Simulation summary

GeSeS in P21/c
functional: hybrid DFT (HSE06)
theoretical electronic band gap: 2.80 eV

Ca₈Mg₈(AsO₄)₇(SeO₄)F₈ in C2
functional: r2SCANh
theoretical electronic band gap: 2.40 eV

NbTe₁₆Se₇O₅₆ in Cm
functional: HSE06+D3
theoretical electronic band gap: 0.00 eV

Pb₈Ti₁₅GeO₄₈ in Cm
functional: B3LYP
theoretical electronic band gap: 2.48 eV

K₄CdAs₂ in R3̄m
functional: an optimally tuned hybrid with spin-orbit coupling
theoretical electronic band gap: 1.73 eV

NiTiTeO6 in P-31c
functional: r2SCAN+U
theoretical electronic band gap: 2.81 eV

TiNb₂O₇ in P1
functional: hybrid DFT (HSE06)
theoretical electronic band gap: 3.63 eV

Hg₇Cd₂₄TcTe₃₂ in P4̄3m
functional: r2SCAN+rVV10
theoretical electronic band gap: 0.61 eV

Cu₂CdSiSe₄ in I4̄2m, ISPIN = 1
functional: DFT (r2SCAN)
theoretical electronic band gap: 0.75 eV

Ge₃TeSe₂ in Cmc2₁
functional: HSE06+D3
theoretical electronic band gap: 0.00 eV

Ca₂Ti₂O₅Br₂ in I4/mmm
functional: r2SCAN+rVV10
theoretical electronic band gap: 2.49 eV

SrAg2GeS4 in I222
functional: hybrid DFT (HSE06)
theoretical electronic band gap: 1.41 eV
observed: SrAg2GeS4 (tetragonal Ag2BaGeS4 type, I-42m): band gap = 1.73 eV (powder, diffuse reflectance)

InSbSe in Pbam
functional: G0W0 with spin-orbit coupling
theoretical electronic band gap: 1.17 eV

ZrTi₂O₆ in P1
functional: DFT (r2SCAN)
theoretical electronic band gap: 3.16 eV

ordered CdSe₀.₂S₀.₈ in R3m
functional: DD-RSH-CAM with spin-orbit coupling
theoretical electronic band gap: 2.09 eV

LaGd₁₅Cu₁₆O₄₈ in R32
functional: hybrid DFT (HSE06)
theoretical electronic band gap: 2.05 eV